Q: What does SCAN+rVV10 give for Pb4MgS3Se2 (I4mm) (under +3% shear between [100] and [001]) (remark: doubtful: the cells may differ in a second way, such as a distortion that only some of them made, so their differences needn't come from the stated change)?
A: The calculated lowest direct bandgap is 0.883 eV.

Task: estimate the N12 result for diindium monoxide (Imma) (remark: doubtful: it includes the strain energy of another functional's geometry).
Answer: heat of formation -0.4 eV/atom

Q: What does rVV10 give for WReS2Te2 (Cm) (P = 2 GPa)?
A: The density of states within about 0.4 eV of the Fermi energy is 0.239 states/eV per atom.

Task: estimate the r²SCAN result for Ta3MoW2C3 (P3m1).
Answer: density 14.68 g/cc, average nearest-neighbor distance 2.148 Å, cell parameter a 3.086 Å, unit cell dimension c 14.30 Å and average of the 3 shortest interatomic distances from the Mo site 2.125 Å

Q: What does rSCAN give for silver chromium thiophosphate (P2/c) (remark: not the ground state)?
A: The net magnetization is 0.3 μ_B/atom.

Q: What does vdW-DF-cx give for NaLi2Rh3S6 (R-3) (uniaxial [0001] strain of +1.6%, laterally clamped)?
A: The calculated lowest direct bandgap is 1.034 eV.

Q: What does PBEsol+SOC give for Nb3Co2PtSi3 (P3m1)?
A: The net magnetization is 0.1 μ_B/atom.

Q: What does HSE06+D3(BJ) give for 2H-TaSe2 (P63/mmc)?
A: The density of states within about 0.2 eV of the Fermi energy is 0.647 states/eV per atom.

Q: What does RPA@r²SCAN give for TiCr4Mo2 (R-3m)?
A: The heat of formation is 0.0 eV/atom.

Q: What does GGA-PBEsol give for Os4Al (I4/m)?
A: The density is 18.74 g/cc, the average nearest-neighbor distance is 2.666 Å, the cell parameter a is 6.047 Å, the unit cell dimension c is 3.819 Å and the average of the 12 shortest interatomic distances from the Os site is 2.701 Å.

Q: What does HSE give for Pb4HgS3Se2 (I4/mmm)?
A: The lowest photon energy hν with α ≥ 10 μm⁻¹ is 1.703 eV, the optical reflectivity at a wavelength of 589 nm is 43.10 %, the n(589 nm) is 4.527, the extinction coefficient at 589 nm is 1.131, the n(193 nm) is 1.039 and the extinction coefficient at 193 nm is 1.718.

Q: What does rSCAN give for RhCoAl2 (Fm-3m)?
A: The density of states within about 0.2 eV of the Fermi energy is 0.344 states/eV per atom and the average electron speed at the Fermi level is 4.039 10⁵ m/s.

Task: estimate the r²SCAN result for Ir2Ni (P-3m1) ((11-20)-plane biaxial strain: +1.5%).
Answer: cell parameter a 2.705 Å, unit cell dimension c 6.429 Å, density 18.28 g/cc, average nearest-neighbor distance 2.595 Å, minimum first-shell coordination distance d_min of Ir 2.595 Å and longest Ir–X distance (X = first-shell neighbor) 2.750 Å

Q: What does GGA-PBEsol give for RhCo3Ni2 (Amm2) ((001)-plane biaxial strain: -1.2%)?
A: The longest Ni–X distance (X = first-shell neighbor) is 2.618 Å and the out-of-plane strain ε⊥ for the (001) orientation is 1.046 %.

Q: What does r²SCAN give for Mg3HfCo8 (P3m1)?
A: The density of states within about 0.4 eV of the Fermi energy is 0.813 states/eV per atom, the spin polarization around the Fermi energy is -55.23 % and the largest single-site spin moment (m_max) is 1.797 Bohr magnetons.

Task: estimate the TASK result for EuCuAs (I41md).
Answer: density of states within about 0.2 eV of the Fermi energy 1.426 states/eV per atom, spin polarization around the Fermi energy 99.91 % and largest single-site spin moment (m_max) 6.493 Bohr magnetons
Experimentally, EuCuAs (P63/mmc) has an ordered moment of 6.95 μB (for Eu, at 1.5 K, by neutron diffraction, on a powder).

Q: What does TM give for Y4IrO3 (Cmmm)?
A: The calculated band gap Eg is 0.0 eV.

Q: What does r²SCAN give for NaUO4 (R-3m) ((0001)-plane biaxial strain: +2.4%)?
A: The out-of-plane strain ε⊥ for the (0001) orientation is -2.432 %.

Q: What does r²SCAN give for CoPdB2 (P21/c) (+1% uniaxial strain along [010])?
A: The calculated band gap Eg is 0.0 eV.

Task: estimate the GGA-PBEsol result for Cs4MgCdSi2 (C2/m).
Answer: bulk modulus K 14 GPa

Task: estimate the r²SCAN result for orthorhombic zinc tin nitride (Pna21).
Answer: me* 0.07 m_0

Q: What does HSE give for Fe2Co (P-3m1) ((0001)-plane biaxial strain: -1.2%)?
A: The net magnetization is 2.5 μ_B/atom.

Task: estimate the GGA-PBEsol result for GeNi6Ga (P4/mmm).
Answer: heat of formation -0.3 eV/atom

Task: estimate the GGA-PBEsol result for Pb2CuInO3S (P4/nmm).
Answer: mean atomic volume 16 Å³ per atom